Crystal; Space group; Case; experiment; Functional; Remark; Result
MgHfTeO6; P312; temperature: 300; -; Boltzmann equation in r2SCAN; -; "average lattice thermal conductivity at 300 K (r2SCAN) 16.4 W/mK; r2SCAN BTE phonon thermal conductivity κph in the direction of poorest heat conduction at 300 K 14.96 W/mK; max/min LTC anisotropy at 300 K (DFT-r2SCAN + BTE) 1.29; mean relative spectral width of the phonon modes at 300 K from Boltzmann transport theory at the r²SCAN level 0.82 %; off-diagonal share of the lattice thermal conductivity at 300 K from r2SCAN Boltzmann transport 1.11 %"
YAg2Zn2(AsO4)3; I4_1/acd; temperature: 300; -; Boltzmann equation in r2SCAN; -; "average lattice thermal conductivity at 300 K (r2SCAN) 1.75 W/mK; r2SCAN BTE phonon thermal conductivity κph in the direction of poorest heat conduction at 300 K 1.56 W/mK; max/min LTC anisotropy at 300 K (DFT-r2SCAN + BTE) 1.36; mode-averaged phonon linewidth normalized by frequency at 300 K with the r2SCAN meta-GGA 3.6 %; off-diagonal share of the lattice thermal conductivity at 300 K from r2SCAN Boltzmann transport 37.97 %"
Mg5Al6O14; Pmma; temperature: 300; -; Boltzmann equation in r2SCAN; -; "average lattice thermal conductivity at 300 K (r2SCAN) 23.8 W/mK; mean relative spectral width of the phonon modes at 300 K from Boltzmann transport theory at the r²SCAN level 0.77 %; off-diagonal share of the lattice thermal conductivity at 300 K from r2SCAN Boltzmann transport 5.59 %"
ordered In0.2Ga0.8N; I-4m2; temperature: 300; In0.2Ga0.8N (alloy, P63mc): thermal conductivity = 4.7 W/(m K) (film, doped, 125 nm, along c, 295 K, time-domain thermoreflectance); Boltzmann equation in r2SCAN; -; "average lattice thermal conductivity at 300 K (r2SCAN) 90.9 W/mK; r2SCAN BTE phonon thermal conductivity κph in the direction of poorest heat conduction at 300 K 57.20 W/mK; max/min LTC anisotropy at 300 K (DFT-r2SCAN + BTE) 1.88; mean relative spectral width of the phonon modes at 300 K from Boltzmann transport theory at the r²SCAN level 0.20 %; off-diagonal share of the lattice thermal conductivity at 300 K from r2SCAN Boltzmann transport 0.00 %"
rhombohedral AlF3; -; temperature: 300; AlF3 (phase not stated): thermal conductivity = 0.31 W/(m K) (cross-plane, 0.194-0.544 um film on sapphire); Boltzmann equation in r2SCAN; -; "average lattice thermal conductivity at 300 K (r2SCAN) 20.7 W/mK; r2SCAN BTE phonon thermal conductivity κph in the direction of poorest heat conduction at 300 K 18.24 W/mK; max/min LTC anisotropy at 300 K (DFT-r2SCAN + BTE) 1.40; mean relative spectral width of the phonon modes at 300 K from Boltzmann transport theory at the r²SCAN level 1.04 %; off-diagonal share of the lattice thermal conductivity at 300 K from r2SCAN Boltzmann transport 2.56 %"
GaGeCN; P3m1; temperature: 300; -; Boltzmann equation in r2SCAN; -; "average lattice thermal conductivity at 300 K (r2SCAN) 179.4 W/mK; r2SCAN BTE phonon thermal conductivity κph in the direction of poorest heat conduction at 300 K 163.11 W/mK; max/min LTC anisotropy at 300 K (DFT-r2SCAN + BTE) 1.15; mean relative spectral width of the phonon modes at 300 K from Boltzmann transport theory at the r²SCAN level 0.18 %; off-diagonal share of the lattice thermal conductivity at 300 K from r2SCAN Boltzmann transport 0.02 %"
Na3VOS3; Cmc21; temperature: 300; -; Boltzmann equation in r2SCAN; -; "average lattice thermal conductivity at 300 K (r2SCAN) 1.4 W/mK; r2SCAN BTE phonon thermal conductivity κph in the direction of poorest heat conduction at 300 K 1.23 W/mK; max/min LTC anisotropy at 300 K (DFT-r2SCAN + BTE) 1.31; mean relative spectral width of the phonon modes at 300 K from Boltzmann transport theory at the r²SCAN level 5.62 %; off-diagonal share of the lattice thermal conductivity at 300 K from r2SCAN Boltzmann transport 18.69 %"
Cu3In9Se14; P1; temperature: 300; -; Boltzmann equation in r2SCAN; -; "average lattice thermal conductivity at 300 K (r2SCAN) 1.49 W/mK; r2SCAN BTE phonon thermal conductivity κph in the direction of poorest heat conduction at 300 K 1.36 W/mK; max/min LTC anisotropy at 300 K (DFT-r2SCAN + BTE) 1.19; mean relative spectral width of the phonon modes at 300 K from Boltzmann transport theory at the r²SCAN level 2.67 %; off-diagonal share of the lattice thermal conductivity at 300 K from r2SCAN Boltzmann transport 8.26 %"
Cs2RbSrSiS4I; P2_1/c; temperature: 300; -; Boltzmann equation in r2SCAN; -; "average lattice thermal conductivity at 300 K (r2SCAN) 0.27 W/mK; r2SCAN BTE phonon thermal conductivity κph in the direction of poorest heat conduction at 300 K 0.22 W/mK; max/min LTC anisotropy at 300 K (DFT-r2SCAN + BTE) 1.36; mean relative spectral width of the phonon modes at 300 K from Boltzmann transport theory at the r²SCAN level 4.82 %; off-diagonal share of the lattice thermal conductivity at 300 K from r2SCAN Boltzmann transport 46.74 %"
AlSiAs; Pmn2_1; temperature: 300; -; Boltzmann equation in r2SCAN; -; "average lattice thermal conductivity at 300 K (r2SCAN) 41.4 W/mK; r2SCAN BTE phonon thermal conductivity κph in the direction of poorest heat conduction at 300 K 28.42 W/mK; max/min LTC anisotropy at 300 K (DFT-r2SCAN + BTE) 2.02; mean relative spectral width of the phonon modes at 300 K from Boltzmann transport theory at the r²SCAN level 0.29 %; off-diagonal share of the lattice thermal conductivity at 300 K from r2SCAN Boltzmann transport 0.53 %"
W2Be2C3; P63/mmc; temperature: 300; -; Boltzmann equation in r2SCAN; "without scattering by electrons; metallic, and in good metals electrons carry most of the heat; the lattice part leaves out scattering by electrons, so may be too high"; "average lattice thermal conductivity at 300 K (r2SCAN) 90.4 W/mK; r2SCAN BTE phonon thermal conductivity κph in the direction of poorest heat conduction at 300 K 35.69 W/mK; max/min LTC anisotropy at 300 K (DFT-r2SCAN + BTE) 3.30"
Th2Ta2ON4S2; I4/mmm; temperature: 300; -; Boltzmann equation in r2SCAN; -; "average lattice thermal conductivity at 300 K (r2SCAN) 10.9 W/mK; r2SCAN BTE phonon thermal conductivity κph in the direction of poorest heat conduction at 300 K 4.23 W/mK; max/min LTC anisotropy at 300 K (DFT-r2SCAN + BTE) 3.38; mean relative spectral width of the phonon modes at 300 K from Boltzmann transport theory at the r²SCAN level 1.28 %; off-diagonal share of the lattice thermal conductivity at 300 K from r2SCAN Boltzmann transport 2.43 %"
ordered Ga0.5Al0.5N; P3m1; temperature: 300; -; Boltzmann equation in r2SCAN; -; "average lattice thermal conductivity at 300 K (r2SCAN) 186.9 W/mK; r2SCAN BTE phonon thermal conductivity κph in the direction of poorest heat conduction at 300 K 134.41 W/mK; max/min LTC anisotropy at 300 K (DFT-r2SCAN + BTE) 1.59; mean relative spectral width of the phonon modes at 300 K from Boltzmann transport theory at the r²SCAN level 0.31 %; off-diagonal share of the lattice thermal conductivity at 300 K from r2SCAN Boltzmann transport 0.03 %"
neighborite (NaMgF3); -; temperature: 300; -; Boltzmann equation in r2SCAN; -; "average lattice thermal conductivity at 300 K (r2SCAN) 3.77 W/mK; r2SCAN BTE phonon thermal conductivity κph in the direction of poorest heat conduction at 300 K 3.59 W/mK; max/min LTC anisotropy at 300 K (DFT-r2SCAN + BTE) 1.08; mean relative spectral width of the phonon modes at 300 K from Boltzmann transport theory at the r²SCAN level 3.60 %; off-diagonal share of the lattice thermal conductivity at 300 K from r2SCAN Boltzmann transport 21.00 %"
BeSiP2; I-42d; temperature: 300; -; Boltzmann equation in r2SCAN; -; "average lattice thermal conductivity at 300 K (r2SCAN) 126.5 W/mK; r2SCAN BTE phonon thermal conductivity κph in the direction of poorest heat conduction at 300 K 123.90 W/mK; max/min LTC anisotropy at 300 K (DFT-r2SCAN + BTE) 1.06; mean relative spectral width of the phonon modes at 300 K from Boltzmann transport theory at the r²SCAN level 0.24 %; off-diagonal share of the lattice thermal conductivity at 300 K from r2SCAN Boltzmann transport 0.39 %"
Ac2Ge2O7; P212121; temperature: 300; -; Boltzmann equation in r2SCAN; -; "average lattice thermal conductivity at 300 K (r2SCAN) 1.15 W/mK; r2SCAN BTE phonon thermal conductivity κph in the direction of poorest heat conduction at 300 K 1.09 W/mK; max/min LTC anisotropy at 300 K (DFT-r2SCAN + BTE) 1.16; mean relative spectral width of the phonon modes at 300 K from Boltzmann transport theory at the r²SCAN level 4.09 %; off-diagonal share of the lattice thermal conductivity at 300 K from r2SCAN Boltzmann transport 32.40 %"
β-B2O3; Cmc21; temperature: 300; B2O3 (amorphous): thermal conductivity = 0.58 W/(m K) (300 K); Boltzmann equation in r2SCAN; -; "average lattice thermal conductivity at 300 K (r2SCAN) 109.8 W/mK; r2SCAN BTE phonon thermal conductivity κph in the direction of poorest heat conduction at 300 K 98.38 W/mK; max/min LTC anisotropy at 300 K (DFT-r2SCAN + BTE) 1.20; mean relative spectral width of the phonon modes at 300 K from Boltzmann transport theory at the r²SCAN level 0.35 %; off-diagonal share of the lattice thermal conductivity at 300 K from r2SCAN Boltzmann transport 0.27 %"
In4Se3; Pnnm; temperature: 300; thermal conductivity = 0.84 W/(m K) (polycrystal, 323 K, less the electrons' part, laser flash); Boltzmann equation in r2SCAN; -; "average lattice thermal conductivity at 300 K (r2SCAN) 0.73 W/mK; r2SCAN BTE phonon thermal conductivity κph in the direction of poorest heat conduction at 300 K 0.41 W/mK; max/min LTC anisotropy at 300 K (DFT-r2SCAN + BTE) 2.63; mean relative spectral width of the phonon modes at 300 K from Boltzmann transport theory at the r²SCAN level 3.99 %; off-diagonal share of the lattice thermal conductivity at 300 K from r2SCAN Boltzmann transport 16.73 %"
K5AlO4; P2_1/c; temperature: 300; -; Boltzmann equation in r2SCAN; -; "average lattice thermal conductivity at 300 K (r2SCAN) 1.1 W/mK; r2SCAN BTE phonon thermal conductivity κph in the direction of poorest heat conduction at 300 K 0.94 W/mK; max/min LTC anisotropy at 300 K (DFT-r2SCAN + BTE) 1.38; mean relative spectral width of the phonon modes at 300 K from Boltzmann transport theory at the r²SCAN level 4.62 %; off-diagonal share of the lattice thermal conductivity at 300 K from r2SCAN Boltzmann transport 37.72 %"
Cu3In8GaSe14; P1; temperature: 300; -; Boltzmann equation in r2SCAN; -; "average lattice thermal conductivity at 300 K (r2SCAN) 0.83 W/mK; r2SCAN BTE phonon thermal conductivity κph in the direction of poorest heat conduction at 300 K 0.79 W/mK; max/min LTC anisotropy at 300 K (DFT-r2SCAN + BTE) 1.13; mean relative spectral width of the phonon modes at 300 K from Boltzmann transport theory at the r²SCAN level 3.33 %; off-diagonal share of the lattice thermal conductivity at 300 K from r2SCAN Boltzmann transport 17.96 %"
CuZn2GaTe4; I-4; temperature: 300; -; Boltzmann equation in r2SCAN; -; "average lattice thermal conductivity at 300 K (r2SCAN) 12.1 W/mK; r2SCAN BTE phonon thermal conductivity κph in the direction of poorest heat conduction at 300 K 11.15 W/mK; max/min LTC anisotropy at 300 K (DFT-r2SCAN + BTE) 1.12; mean relative spectral width of the phonon modes at 300 K from Boltzmann transport theory at the r²SCAN level 0.92 %; off-diagonal share of the lattice thermal conductivity at 300 K from r2SCAN Boltzmann transport 0.96 %"
Cs2PbSi; I4_1/a; temperature: 300; -; Boltzmann equation in r2SCAN; -; "average lattice thermal conductivity at 300 K (r2SCAN) 0.22 W/mK; r2SCAN BTE phonon thermal conductivity κph in the direction of poorest heat conduction at 300 K 0.20 W/mK; max/min LTC anisotropy at 300 K (DFT-r2SCAN + BTE) 1.12; mean relative spectral width of the phonon modes at 300 K from Boltzmann transport theory at the r²SCAN level 6.20 %; off-diagonal share of the lattice thermal conductivity at 300 K from r2SCAN Boltzmann transport 40.67 %"
ZnGa2SnN4; I-42m; temperature: 300; -; Boltzmann equation in r2SCAN; -; "average lattice thermal conductivity at 300 K (r2SCAN) 75.9 W/mK; r2SCAN BTE phonon thermal conductivity κph in the direction of poorest heat conduction at 300 K 74.49 W/mK; max/min LTC anisotropy at 300 K (DFT-r2SCAN + BTE) 1.03; mean relative spectral width of the phonon modes at 300 K from Boltzmann transport theory at the r²SCAN level 0.29 %; off-diagonal share of the lattice thermal conductivity at 300 K from r2SCAN Boltzmann transport 0.15 %"
PtSnS; Pca21; temperature: 300; -; Boltzmann equation in r2SCAN; -; "average lattice thermal conductivity at 300 K (r2SCAN) 13.33 W/mK; r2SCAN BTE phonon thermal conductivity κph in the direction of poorest heat conduction at 300 K 11.50 W/mK; max/min LTC anisotropy at 300 K (DFT-r2SCAN + BTE) 1.31; mode-averaged phonon linewidth normalized by frequency at 300 K with the r2SCAN meta-GGA 0.3 %; off-diagonal share of the lattice thermal conductivity at 300 K from r2SCAN Boltzmann transport 0.37 %"